DFT results

| compound | symmetry | system | measured | theory | remark | result |
|---|---|---|---|---|---|---|
| 4H-SrMnO3 | P63/mmc | - | SrMnO3 (Pm-3m): ordered moment 2.6 μB (for Mn, 77 K, neutron diffraction) | GGA-PBEsol | not the ground state | maximum local spin moment 2.637 μB |
| Sn4Co2Gd | Pnma, No. 62 | - | - | PBE+U | - | maximum local spin moment 6.920 μB |
| InMnKF6 | Imma, No. 74 | - | - | r2SCAN meta-GGA | - | maximum local spin moment 4.610 μB |
| VLi5O4F | Cm, No. 8 | - | - | r2SCAN meta-GGA | - | maximum local spin moment 0.930 μB |
| MnZnS2 | Cm | -0.75% biaxial strain in the (010) plane | - | PW91 | - | maximum local spin moment 4.290 μB |
| hexagonal gadolinium oxide | - | -4.5% uniaxial strain along [1-100] | - | GGA-PBEsol | - | maximum local spin moment 6.752 μB; energy relative to the unstrained structure 10.20 meV/atom; uniaxial tensile stress (negative in compression) -5.416 GPa |
| ZnNi4O5 | C2/m, No. 12 | - | - | r2SCAN meta-GGA | - | maximum local spin moment 1.610 μB |
| Ta3VSe8 | P3m1 | - | - | HSEsol | - | maximum local spin moment 1.243 μB |
| CeVO4 | I41/amd | -1.6% biaxial strain in the (100) plane | - | GGA-PBE | - | maximum local spin moment 0.746 μB; energy relative to the unstrained structure 7.214 meV/atom; average in-plane stress (tensile positive) -4.797 GPa |
| Cr3CsF10 | Fm-3m, No. 225 | - | - | r2SCAN meta-GGA | - | maximum local spin moment 3.060 μB |
| LuGdBr6 | - | two-dimensional crystal | - | HSE06 hybrid DFT | - | maximum local spin moment 6.864 μB |
| copper chromium disulfide (CuCrS2) | R3m, No. 160 | +3% biaxial strain in the (0001) plane | unstrained CuCrS2 (R3m): ordered moment 2.37 μB (for Cr, by neutron diffraction) | LAK | - | maximum local spin moment 3.080 μB |
| V4Rb2O7 | P-31m, No. 162 | - | - | PBE+U | - | maximum local spin moment 1.940 μB |
| Ni2Tl3O4 | Fddd | - | - | PBE+U | - | maximum local spin moment 1.780 μB |
| W2CrBa4O12 | R-3m, No. 166 | - | - | r2SCAN meta-GGA | - | maximum local spin moment 2.190 μB |
| VMgPBr | P4/mmm, No. 123 | - | - | GGA-PBEsol | - | maximum local spin moment 2.551 μB |
| triiron aluminide (Fe3Al) | P6_3/mmc, No. 194 | at 12 GPa | Fe3Al (Fm-3m) at ambient pressure: ordered moment 2.14 μB (for Fe, Fe I site) | GGA-PBEsol | - | maximum local spin moment 2.045 μB; enthalpy with the Fm-3m phase taken as zero 38.01 meV/atom |
| vanadium ditelluride (VTe2) | - | two-dimensional crystal, +3% biaxial strain in its plane | - | HSE06 hybrid DFT | - | maximum local spin moment 1.756 μB |
| CrBeCsF6 | P2_1/m, No. 11 | - | - | PBE+U | - | maximum local spin moment 2.910 μB |
| Na2NiP2O7 | C2/c | - | - | PBE+U | - | maximum local spin moment 1.790 μB |
| TiMnO4 | Cmmm, No. 65 | +2.4% biaxial strain in the (100) plane | - | LAK | - | maximum local spin moment 2.825 μB |
| Rb4CuFeF8 | I4/mcm | - | - | r2SCAN meta-GGA | - | maximum local spin moment 3.760 μB |
| Fe2H3P3O9 | P6_3/m, No. 176 | - | - | GGA-PBE | not the ground state | maximum local spin moment 3.796 μB |
| MnZr3O8 | Fmm2, No. 42 | - | - | PBE+U | - | maximum local spin moment 3.190 μB |